{"compound": "zinc-blende AlP", "space_group": "F-43m", "system": "neutral P-on-Al antisite, 32-atom cell, Al-rich", "method": "PET-OMat-S+D3(BJ) (machine-learned potential)", "E_form [eV]": 3.92}
{"compound": "Al2B3P5", "space_group": "Cm, No. 8", "method": "PET-MAD-S 1.6+D3(BJ) (machine-learned potential)", "V/N [Å^3/atom]": 14.5}
{"compound": "MoPtS3Se", "space_group": "Pm, No. 6", "system": "sheet, layer number N = 1", "method": "rVV10", "average nearest-neighbor distance ⟨d_NN⟩ [Å]": 2.423, "thickness between the outermost atoms [Å]": 3.845, "lattice parameter a [Å]": 3.463, "unit cell dimension b [Å]": 5.806}
{"compound": "LaYNb2O8", "space_group": "C2", "system": "neutral La-on-Nb antisite (site 2 of 2), 24-atom cell", "method": "DFT (PBE)", "calculated largest gap near E_F [eV]": 3.501, "calculated HOMO-LUMO energy gap ΔE_HL [eV]": 0.000}
{"compound": "HfTe2", "space_group": "P-3m1", "system": "sheet, 3 layers", "method": "revPBE", "work function [eV]": 4.63}
{"compound": "Pb5SSe2Te2", "space_group": "Cm, No. 8", "system": "Sb on the Te site (Sb_Te) (site 1 of 2), 1 of 6 replaced", "method": "DFT (PBEsol)", "lattice parameter a [Å]": 7.603, "unit cell dimension b [Å]": 4.364, "lattice parameter c [Å]": 17.95, "mean dopant-site bond length (CN = 6) [Å]": 3.104, "relative change in volume per atom [%]": -0.767}
{"compound": "TaB (tantalum monoboride)", "space_group": "Fm-3m, No. 225", "method": "DFT (PBE)", "V/N [Å^3/atom]": 12.2, "experimental value": "TaB (Cmcm): volume 11.21 Å³/atom (diffraction)"}
{"compound": "InS (indium monosulfide)", "space_group": "P63/mmc, No. 194", "system": "sheet, 2L", "method": "optB86b-vdW", "E_vac − E_CBM [eV]": 4.87}
{"compound": "fluorite-type nickel disilicide", "system": "(110) surface, film thickness 5.7 Å", "method": "DFT (PBE)", "mean density of states in a window of roughly ±0.2 eV centred on E_F [states/eV per atom]": 0.506}
{"compound": "clausthalite (lead selenide)", "system": "(001) surface, film thickness 15.4 Å", "method": "DFT (PBEsol)", "ionization energy [eV]": 4.44}
{"compound": "3C-silicon carbide", "method": "PBEsol+D3", "calculated bandgap energy [eV]": 1.24, "experimental value": "band gap 2.2 eV (3C, bulk)"}
{"compound": "K3Li3PAs", "space_group": "R3m, No. 160", "system": "Sn on the As site (Sn_As), 1 of 4 replaced", "method": "DFT (PBEsol)", "net magnetic moment of the simulation cell (spin only) [μ_B]": 1, "largest atomic spin magnetic moment [μ_B]": 0.253}
{"compound": "GaAl2N3", "space_group": "P3m1, No. 156", "system": "neutral vacancy on the Al sublattice (V_Al) (site 1 of 4), 48 atoms/cell", "method": "DFT (PBEsol)", "remark": "doubtful: the moment doesn't fit the electron count, so bands are partly filled on this k-mesh", "net magnetic moment of the simulation cell (spin only) [μ_B]": 2.652, "largest atomic spin magnetic moment [μ_B]": 0.226}
{"compound": "Pt2Ni3Cu", "space_group": "P2/m, No. 10", "system": "(001) surface, film thickness 18.7 Å", "method": "EAM (force field)", "γ_surf [J m-2]": 2.57}
{"compound": "MgHgTe2", "space_group": "R3m, No. 160", "system": "neutral Hg interstitial (Hg_i), 28-atom supercell, referenced to the pure elements", "method": "PET-OMat-S+D3(BJ) (machine-learned potential)", "E_form [eV]": 1.05}
{"compound": "perovskite CaNiH3", "method": "DFT (PBEsol)", "mean density of states in a window of roughly ±0.4 eV centred on E_F [states/eV per atom]": 0.167}